MS-PBEl gives WMo₂Cr(110) surface (P4/mmm) (4.3 Å thick layer) (remark: doubtful: it includes the strain energy of another functional's geometry) a surface energy of 3.02 J/m2.
DFT (r2SCAN) predicts that scandium incorporated on the yttrium sublattice (8-fold site) in Y₃SbO₇ (Cmcm) (1 out of 12) has a substitution energy of 1.13 eV.
DFT (r2SCAN) gives YSbS₃(010) surface (P2₁/m) (10.1 Å thick layer) a calculated smallest direct gap of 1.758 eV.
r2SCAN+rVV10 gives phosphorus incorporated on the selenium sublattice in Sn₂PtSe₆ (P3̄1m) (1 out of 18) a net spin moment of the cell of 1 μB and a largest spin moment on one atom of 0.334 μB.
MGGAC predicts that MgZn₃SeTe₃ (R3m) has a calculated widest gap near the Fermi level of 2.856 eV and a calculated gap between filled and empty levels of 2.856 eV.
DFT (r2SCAN) gives a neutral zinc vacancy defect (site 3 of 3) in La₂Zn₄Ga₃Sn (P4̄m2) (30 atoms/cell) a density of states within about 0.4 eV of the Fermi level of 0.303 states/eV per atom.
hybrid DFT (HSE06) gives zinc incorporated on the niobium sublattice in t-LaNbO₄ (1 out of 10) a calculated widest gap near the Fermi level of 3.748 eV, a calculated gap between filled and empty levels of 0.347 eV, a net spin moment of the cell of 3 μB and a largest spin moment on one atom of 0.598 μB. When LaNbO4 (C2/c) is measured, the optical gap is 4.35 eV (from a fit that allows for excitons, at an unstated temperature, by diffuse reflectance, on a powder).
SCAN predicts that the (100) surface of RbNaS (P4/nmm) (11.6 Å film) has an electron affinity of 1.47 eV.
r2SCAN+rVV10 gives NbMo₂Se₂Te₄ (P3m1) a density of states within about 0.4 eV of the Fermi level of 0.491 states/eV per atom.
DFT (r2SCAN) predicts that Ta₂Ni₃(100) surface (P4/nmm) (7.8 Å thick layer) has a calculated band gap of 0.00 eV.
hybrid DFT (HSE06) gives the (010) surface of LaYPd2In4 (Amm2) (11.4 Å film) (remark: doubtful: it includes the strain energy of another functional's geometry) a surface energy of 1.09 J/m2.
HSE03 gives NaAsS₂ (C2/c) an electron effective mass of 0.42 m_e.
DFT (PBEsol) predicts that the (010) surface of Ba2HgAsSb (P21/m) (9.4 Å film) has an ionization potential of 3.84 eV.
hybrid DFT (HSE06) predicts that BaLa₂Se₃(101̄0) surface (P3̄m1) (3.8 Å thick layer) has a calculated band gap of 0.00 eV.
DFT (PBEsol) predicts that SrPtO₃(110) surface (Cmcm) (9.2 Å thick layer) has a surface energy of 1.50 J/m2.
PET-OMAD-S (machine-learned potential) predicts that Mg₅LaY₂ (I4/mmm) has a lowest optical phonon at the zone centre (negative if imaginary) of 76.81 cm⁻¹.
DFT (PBEsol) gives Zr3Pt2PdAlIn2 (Amm2) a calculated band gap of 0.00 eV.
DFT (PBEsol) gives a neutral titanium vacancy defect in Ti₂Cr₂GaS₈ (Imm2) (26 atoms/cell) a density of states within about 0.4 eV of the Fermi level of 0.292 states/eV per atom, a spin polarisation near the Fermi level of 61.08 %, a net spin moment of the cell of 9.81 μB and a largest spin moment on one atom of 2.487 μB.
DFT (r2SCAN) gives nickel incorporated on the platinum sublattice in PtAu₂ (I4/mmm) (1 out of 9) a lattice constant a of 2.878 Å, a lattice constant c of 11.99 Å, a mean distance from the doped site to its 12 nearest neighbours of 2.810 Å and a change in volume per atom of -0.836 %.
DFT (PBEsol) predicts that Nb₄Ru₅Ir (P1̄) has a formation energy of -0.24 eV/atom.
r2SCAN+rVV10 predicts that phosphorus incorporated on the oxygen sublattice in ilmenite NiTiO₃ (R3̄) (1 out of 24) (remark: not the ground state) has a substitution energy of 6.54 eV.
hybrid DFT (HSE06) predicts that KAuC₂(110) surface (P4/mmm) (6.0 Å thick layer) has a mean distance to the nearest neighbour of 1.876 Å, a distance between the film's outermost nuclei of 3.111 Å and a shortest distance between two atoms of 1.236 Å.
BLYP predicts that a (101̄0)-oriented slab of Hf₂Mn₃Fe (around 12 Å in thickness, indices relative to the ordered structure's axes) has a density of states within about 0.2 eV of the Fermi level of 1.117 states/eV per atom, a spin polarisation near the Fermi level of 4.89 % and a largest spin moment on one atom of 3.246 μB.
HSE12s+SOC gives the (100) surface of YNi2Al2 (I4/mmm) (5.9 Å film) a calculated band gap of 0.00 eV.